[DFT (r2SCAN)] SrFe2ZrO6 in Pmn21, (110) surface, 8.8 Å film (remark: not the ground state; doubtful: the result may owe much to the strain of another method's geometry): net spin moment = 0.90 Bohr magnetons per atom
[r²SCAN+rVV10] Ti2Co3Al in Cmmm, (100) surface, 6.2 Å film (remark: doubtful): net spin moment = 0.20 Bohr magnetons per atom
[SCAN+rVV10] AuCu3-type In₃Tm: net spin moment = 0.36 Bohr magnetons per atom
[HSE12s] (110) NiPtFe₄ surface in Pmmm, No. 47, 8.3 Å thick film: net spin moment = 2.37 Bohr magnetons per atom
[hybrid DFT (HSE06)] (110) Ni₄Pt₂Co surface in C2/m, No. 12, 10.0 Å thick film: net spin moment = 0.96 Bohr magnetons per atom
[r²SCAN+rVV10] CoZn₂MgF₈ in P1̄, No. 2: net spin moment = 0.25 Bohr magnetons per atom
[DFT-PBEsol] MnFeAl2 in I-4m2: net spin moment = 1.13 Bohr magnetons per atom; vs measured: MnFeAl2 (alloy, Pm-3m): saturation moment per atom = 0.4725 μB (5 K, vibrating sample magnetometry)
[LDA (VWN)] PtNb, (100) thin film, about 9 Å thick, with vanadium in place of the outermost niobium: net spin moment = 0.08 Bohr magnetons per atom
[HISS] Fe2Ni3Al3 in Amm2: net spin moment = 0.81 Bohr magnetons per atom
[DFT (LDA)] (110) NpYSb₂ surface in P4/mmm, No. 123, 6.1 Å thick film: net spin moment = 0.99 Bohr magnetons per atom
[SCAN+rVV10] Mg2MnI6 in P-31m, sheet, 1 layer: net spin moment = 0.56 Bohr magnetons per atom
[hybrid DFT (HSE06)] NiPd₃PtFe₅ in P4mm, No. 99: net spin moment = 1.84 Bohr magnetons per atom
[hybrid DFT (HSE06)] (101̄0) Co₃RuNb₂ surface in P6₃/mmc, No. 194, 12.4 Å thick film: net spin moment = 1.03 Bohr magnetons per atom
[DFT (LDA)] HfZrV2S8 in C2/m, sheet, 1 layer: net spin moment = 0.17 Bohr magnetons per atom
[DFT-PBEsol] (112̄0) Cu₂AgCo surface in R3m, No. 160, 5.2 Å thick film: net spin moment = 0.44 Bohr magnetons per atom
[DFT (r2SCAN)] (001) ReNaF₆ surface in Fm3̄m, No. 225, 4.2 Å thick film: net spin moment = 0.25 Bohr magnetons per atom
[DFT (LDA)] MnCaCl₄ in P2/m, No. 10: net spin moment = 0.83 Bohr magnetons per atom
[DFT-PBEsol] (100) GaZn₂Co₂ surface in P4/mbm, No. 127, 5.9 Å thick film: net spin moment = 0.34 Bohr magnetons per atom
[SOGGA] CoTiSr₄O₈ in Cmmm, No. 65: net spin moment = 0.07 Bohr magnetons per atom
[rMS-RPBEl] PdCo₂Fe₃ in P4/mmm, No. 123: net spin moment = 2.09 Bohr magnetons per atom
[hybrid DFT (HSE06)] Co2NiPd2Pt5Cu6 in P1: net spin moment = 0.40 Bohr magnetons per atom
[hybrid DFT (HSE06)] NpTe in Fm-3m: net spin moment = 2.19 Bohr magnetons per atom
[DFT-PBEsol] ErPd2Sn in Fm-3m, (110) surface, 9.4 Å film: net spin moment = 0.63 Bohr magnetons per atom
[DFT (LDA)] PdMn in P4/mmm, No. 123 (remark: not the ground state): net spin moment = 2.14 Bohr magnetons per atom
[HISS] CuFeO in P4/nmm, No. 129, nanosheet, thickness of 2 layers (remark: not the ground state; doubtful: the cells may be in different spin or electronic states, so their differences needn't come from the stated change): net spin moment = 1.32 Bohr magnetons per atom
[hybrid DFT (HSE06)] PrSF in P4/nmm, (100) surface, 3.9 Å film: net spin moment = 0.67 Bohr magnetons per atom
[r²SCAN+rVV10] (110) Cu₃Ni₇ surface in C2/m, No. 12, 10.1 Å thick film: net spin moment = 0.46 Bohr magnetons per atom
[DFT (r2SCAN)] (010) PtPu₂ surface in Pnma, No. 62, 8.2 Å thick film: net spin moment = 3.85 Bohr magnetons per atom
[N12] Co₆Cr₂MnGe₃ in C2/m, No. 12: net spin moment = 1.08 Bohr magnetons per atom
[hybrid DFT (HSE06)] (0001) Al₄Ir₂Mn surface in R3̄m, No. 166, 13.4 Å thick film: net spin moment = 0.50 Bohr magnetons per atom
[LDA+SOC] (110) AlFeRuTi surface in F4̄3m, No. 216, 4.2 Å thick film: net spin moment = 0.32 Bohr magnetons per atom
[TASK] BiMnS₂Cl in Pnma, No. 62 (remark: not the ground state): net spin moment = 1.00 Bohr magnetons per atom